| Formula | Symmetry | System | Method | Remark | Result | expt. |
|---|---|---|---|---|---|---|
| BaIn2Al2 | Imm2 | - | PBEsol | - | D(E) averaged from about 0.2 eV below to about 0.2 eV above EF 0.270 states/eV per atom | - |
| MnCoGa2 | #123 | - | MS2 | - | D(E) averaged from about 0.2 eV below to about 0.2 eV above EF 0.377 states/eV per atom; avg. Fermi velocity vF 4.841 10⁵ m/s; spin polarisation near the Fermi level -10.68 %; maximum site-projected spin moment 2.390 μ_B | - |
| B2 HfRu | - | - | PBEsol | - | D(E) averaged from about 0.2 eV below to about 0.2 eV above EF 0.228 states/eV per atom; avg. Fermi velocity vF 7.346 10⁵ m/s; Hill-averaged shear modulus GH 105.0 GPa; VRH-averaged elastic modulus E 271.2 GPa; elastic stiffness constant C11 406.4 GPa; elastic stiffness constant C44 85.51 GPa | - |
| Ni4BC | #97 | - | LDA | - | D(E) averaged from about 0.2 eV below to about 0.2 eV above EF 0.547 states/eV per atom | - |
| WAlN2 | P3m1 | - | r2SCAN | - | D(E) averaged from about 0.2 eV below to about 0.2 eV above EF 0.654 states/eV per atom; avg. Fermi velocity vF 2.395 10⁵ m/s | - |
| nickel (Ni) | - | - | PBE | - | D(E) averaged from about 0.2 eV below to about 0.2 eV above EF 1.602 states/eV per atom; avg. Fermi velocity vF 2.935 10⁵ m/s; spin polarisation near the Fermi level -78.97 %; maximum site-projected spin moment 0.662 μ_B | ordered moment 0.62 μB (for Ni, neutron scattering) |
| Ti3Co2Al2 | C2/m | -0.75% biaxial strain in the (001) plane | PBE | - | D(E) averaged from about 0.2 eV below to about 0.2 eV above EF 0.858 states/eV per atom | - |
| WNbSe3Te | #156 | +3% biaxial strain in the (0001) plane | LDA (VWN) | - | D(E) averaged from about 0.2 eV below to about 0.2 eV above EF 0.520 states/eV per atom | - |
| ScTi3N4 | Pm-3m | - | LDA | - | D(E) averaged from about 0.2 eV below to about 0.2 eV above EF 0.386 states/eV per atom | - |
| CoNi3Si4 | Pm | +3% biaxial strain in the (100) plane | PBEsol | - | D(E) averaged from about 0.2 eV below to about 0.2 eV above EF 0.302 states/eV per atom; elastic strain energy 15.95 meV per atom; avg. in-plane stress (+ = tension) 7.532 GPa | - |
| PbGeO3 | Pm-3m | - | vdW-DF2 | doubtful | D(E) averaged from about 0.2 eV below to about 0.2 eV above EF 0.147 states/eV per atom | - |
| BaNi2AsSb | #107 | - | PBEsol | - | D(E) averaged from about 0.2 eV below to about 0.2 eV above EF 0.700 states/eV per atom | - |